Calculated properties

r²SCAN+rVV10 run on (B3P4H16)(BF4) (P1) finished: V/N = 10 Å³/atom
HSE06 run on LaAc3Al4O12 (Im-3m) finished: V/N = 11 Å³/atom
r²SCAN+rVV10 run on wurtzite AlSb (P63mc) finished: V/N = 29 Å³/atom; vs expt.: AlSb (F-43m): volume 28.86 Å³/atom (diffraction)
r2SCAN run on CsRbHfO3 (C2/c) finished: V/N = 21 Å³/atom
r2SCAN run on Lu2ScTcC4 (Immm) finished: V/N = 12 Å³/atom
r2SCAN run on Ti3GeO (Cmcm) finished: V/N = 13 Å³/atom
r2SCAN run on ordered ZnSe0.5S0.5 (R3m) finished: V/N = 21 Å³/atom
r2SCAN run on tungsten phosphide (P42mc) finished: V/N = 14 Å³/atom; vs expt.: WP (Pnma): volume 14.39 Å³/atom (diffraction)